According to rigid-ion Morse (force field), K2NiF4-type Ca2GeO4 [I4/mmm] (at 15 GPa) has a volume of 11 Å³ per atom. Measurements on Ca2GeO4 (Pnma) at ambient pressure find a volume of 14.46 Å³/atom (295 K, diffraction).

At the HSE06@PBE level, a sheet of MgCl2 shows an electron affinity of 1.7 eV.

At the DFT-PBE level, silicon [C2/m] (remark: without LO-TO splitting) shows a top optical phonon of 525 cm⁻¹. In the lab, Si (diamond cubic, Fd-3m) shows a highest zone-centre phonon of 520 cm⁻¹ (single crystal, micro-Raman).

At the DFT-PBE level, the barium tantalum oxide BaTaO3 [Pm-3m] (+1.5% biaxial strain in the (111) plane) (remark: without LO-TO splitting) shows a top optical phonon of 519 cm⁻¹.

At the DFT-PBEsol level, SnSiO4 [Pc] (-2% biaxial strain in the (001) plane) shows a calculated band gap of 2.8 eV.

At the DFT-r2SCAN level, ThRu2 [Fd-3m] shows a density of states within about 0.2 eV of the Fermi level of 1.185 states/eV per atom, a shear modulus (Hill average) of 8.75 GPa, a Young's modulus (Hill average) of 25.83 GPa, an elastic constant C11 of 189.4 GPa, an elastic constant C12 of 179.2 GPa and an elastic constant C44 of 12.48 GPa.

At the LDA+U level, the scandium bismuth iron oxide ScBi2FeO6 [R3] (+1.5% biaxial strain in the (0001) plane) (remark: not the ground state) shows a net moment of 0.5 μB per atom.

According to MACE-MPA-0 (machine-learned potential), Ge3Hf2SnO9 [P3m1] has a lowest optical phonon at the zone centre (negative if imaginary) of 74.89 cm⁻¹.

According to PBE+D3(BJ), trigonal tellurium [P3_121] (+0.8% biaxial strain in the (0001) plane) has a volume of 32 Å³ per atom. When unstrained Te (P3121) is measured, the volume is 33.94 Å³/atom (diffraction).

At the DFT-PBEsol level, orthorhombic calcium titanate [Pnma] (+1% biaxial strain in the (001) plane) shows a mean electron mass of 0.69 electron masses.

At the DFT-PBEsol level, ordered PtGe0.125Si0.875 [Pm] (-1.5% biaxial strain in the (100) plane) shows a longest distance from Pt to its first shell of neighbours of 2.977 Å and a strain normal to the (100) plane of 1.624 %.

According to rSCAN, iron [Fm-3m] (remark: doubtful) has a density of states within about 0.2 eV of the Fermi level of 1.580 states/eV per atom and a mean Fermi velocity of 3.812 10⁵ m/s.